SnO (Cmce) was studied in DFT-HSE06, where its calculated minimum direct band gap equals 2.44 eV. In experiments on SnO (P4/nmm), the smallest direct gap is 2.27 eV.
zircon DyVO₄ was studied in DFT-HSE06 (remark: 4f levels left out), where its calculated minimum direct band gap equals 4.49 eV. In the lab, DyVO4 (I41/amd) shows a band gap of 3.65 eV (powder, diffuse reflectance).
Within DFT-HSE06, monoclinic Ba₂V₃O₉ (P2₁) is found to have a calculated minimum direct band gap of 3.32 eV, a mass per unit volume of 4.49 g/cm^3 and a ΔE vs. competing phases of 3 meV per atom.
chalcopyrite AgGaSe₂ was studied in DFT-r2SCAN, where its calculated minimum direct band gap equals 0.84 eV and its calculated electronic band gap E_g with SOC included equals 0.81 eV. Measurements on it find a band gap of 1.8 eV and a band gap of 1.7 eV (optical absorption edge).